Calculated properties

1. BaMgS$_{2}$ [Pnma]: PBEsol ΔH$_{f}$ -1.80 eV per atom
2. fluorite neptunium(IV) oxide: HSE06 theoretical max. energy gap near E$_{F}$ 2.571 eV, theoretical energy separation between the highest filled and lowest empty states 2.571 eV, largest local magnetic moment (spin contribution) 3.014 μB [lab value: NpO2 (Fm-3m): band gap = 2.85 eV (film, 295 K, optical absorption)]
3. Zr$_{4}$PdPt$_{3}$In$_{8}$ [I4/mmm]: PBEsol mean atomic volume 19.3 Å3/atom
4. CrFeCo2 [C2/m]: PET-OMat-S (machine-learned potential) bulk modulus K 61 GPa
5. In$_{3}$Al$_{3}$P$_{4}$As$_{2}$ [P3m1], Si$_{\mathrm{P}}$ defect (site 4 of 4), on 1 of 12 sublattice sites: HSE06 theoretical max. energy gap near E$_{F}$ 1.510 eV, theoretical energy separation between the highest filled and lowest empty states 0.000 eV
6. (100)-oriented Mg$_{2}$MnSe$_{3}$ surface [Imm2], film 6.3 angstroms in thickness: PBEsol (remark: not the ground state) surface energy σ 0.52 J/m^2
7. Cu2GeS3 [Imm2], Bi substituting for Ge, 1 in 5: optPBE-vdW (remark: doubtful: it includes the strain energy of another functional's geometry) substitution energy 0.48 eV
8. K$_{2}$WO$_{3}$S [C2/m], neutral V$_{\mathrm{W}}$ defect, 28 atoms per supercell, pure elements as reference: r2SCAN energy of formation 4.27 eV
9. (100)-oriented CaMgCu surface [Pbcm], film 5.7 angstroms in thickness: MACE-MPA-0 (machine-learned potential) surface energy σ 0.55 J/m^2
10. KCuS [P6$_{3}$/mmc], neutral V$_{\mathrm{K}}$ defect, 24-atom host supercell: HSE06 (remark: doubtful) net spin magnetic moment per cell 1 μB
11. InGa$_{6}$AlN$_{8}$ [F-43m], neutral V$_{\mathrm{N}}$ defect (next to 3 Ga and 1 In), 32-atom host supercell: MGGAC theoretical max. energy gap near E$_{F}$ 1.717 eV, theoretical energy separation between the highest filled and lowest empty states 0.000 eV
12. AlInS$_{2}$ [Pmn2$_{1}$]: PBEsol volumetric mass density 3.956 g/cm³, mean nearest-neighbour distance 2.354 angstrom, length of lattice vector a 3.749 angstrom, lattice parameter b 4.508 angstrom, c lattice constant 10.23 angstrom, average nearest-neighbor distance around In (CN = 4) 2.605 angstrom
13. TiMo$_{3}$ [P2$_{1}$/m]: PET-MAD-S 1.6 (machine-learned potential) mean atomic volume 15.8 Å3/atom
14. Rh$_{5}$Ge$_{3}$, (100) thin film, roughly 14 Å in thickness, outermost Rh sites occupied by Pd: PBEsol electron work function 4.52 eV
15. CaCu$_{4}$As$_{2}$ [R-3m], Hg$_{\mathrm{Cu}}$ defect (next to 4 As and 6 Cu), on 1 of 16 sublattice sites: r2SCAN (remark: doubtful) substitution energy 1.29 eV
16. Y$_{3}$LuS$_{4}$Te$_{2}$ [C2]: r2SCAN harmonic average of the effective mass of holes over crystal directions 0.381 m₀, arithmetic mean of the Voigt and Reuss shear moduli 25.76 GPa, polycrystalline Young's modulus (Hill) 66.16 GPa, alloy formation enthalpy from the Immm parent compounds Lu$_{2}$S$_{2}$Te and Y$_{2}$S$_{2}$Te 1.330 meV/atom, Poisson's ratio (Hill) 0.284, longitudinal wave velocity of the polycrystalline aggregate 4.308 km/s
17. CsNa$_{2}$P [Pmmn]: HSE06 theoretical max. energy gap near E$_{F}$ 0.927 eV, theoretical energy separation between the highest filled and lowest empty states 0.927 eV
18. Ba$_{2}$Mg$_{3}$Si$_{4}$ [P-1], As$_{\mathrm{Si}}$ defect (site 2 of 4), on 1 of 16 sublattice sites: r2SCAN near-Fermi-level density of states (DOS, window half-width ≈ 0.4 eV) 0.235 states/eV per atom
19. Al$_{2}$PbBr$_{6}$ [R3]: rev-vdW-DF2 mean atomic volume 33.3 Å3/atom
20. CrPO$_{5}$ [P4/n], nanosheet, 1L: r2SCAN+rVV10 ΔH$_{f}$ -2.08 eV per atom
21. Ti$_{5}$Sn$_{3}$ [P6$_{3}$/mcm], Cd$_{\mathrm{Sn}}$ defect, on 1 of 12 sublattice sites: BEEF-vdW near-Fermi-level density of states (DOS, window half-width ≈ 0.4 eV) 0.976 states/eV per atom
22. YLuF$_{6}$ [Fm-3m], neutral Y$_{\mathrm{i}}$ defect, 32-atom host supercell: PBEsol largest host-atom relaxation distance 0.677 angstrom
23. (100)-oriented AlHfNbO$_{6}$ surface [P4$_{2}$nm], film 9.3 angstroms in thickness: r2SCAN+rVV10 EA 4.86 eV
24. ZrCuSn [P-6m2]: r2SCAN ΔH$_{f}$ -0.39 eV per atom
25. (101)-oriented Rh$_{2}$NiAl$_{3}$ surface [P4/mmm], film 11.2 angstroms in thickness: r2SCAN mean nearest-neighbour distance 2.472 angstrom, vertical distance between the film's topmost and bottommost nuclei 10.02 angstrom, min. internuclear distance 2.356 angstrom
26. Au12Cu3Zn [P4/mmm]: PBEsol bulk modulus K 168 GPa
27. MnP-type nickel monosilicide [Pnma], neutral V$_{\mathrm{Si}}$ defect, 32-atom simulation cell, Si-rich chemical potentials: r2SCAN energy of formation 1.77 eV
28. (100)-oriented InSb$_{2}$Se surface [P-1], film 8.0 angstroms in thickness: HSE06 (remark: doubtful: it includes the strain energy of another functional's geometry) surface energy σ 0.40 J/m^2
29. (11-20)-oriented BaMgBiH surface [P3m1], film 7.2 angstroms in thickness: HISS ionization potential 4.63 eV
30. wurtzite MgSe [P63mc], Co substituting for Mg, 1 in 24: HSE06 theoretical max. energy gap near E$_{F}$ 3.537 eV, theoretical energy separation between the highest filled and lowest empty states 3.537 eV, net spin magnetic moment per cell 3 μB, largest local magnetic moment (spin contribution) 2.640 μB [lab value: undoped MgSe (zinc blende, F-43m): band gap = 4.05 eV (300 K)]
31. Mn2Ga5, (100) film, about 9 Å thick: PBEsol net magnetization 0.67 μ_B/atom
32. MgRh$_{4}$Zn$_{2}$Ge [P4/mmm], Ni$_{\mathrm{Zn}}$ defect (site 2 of 2), on 1 of 8 sublattice sites: r2SCAN length of lattice vector a 4.241 angstrom, c lattice constant 6.033 angstrom, mean dopant-site bond length (CN = 8) 2.619 angstrom, relative change in volume per atom -0.375 %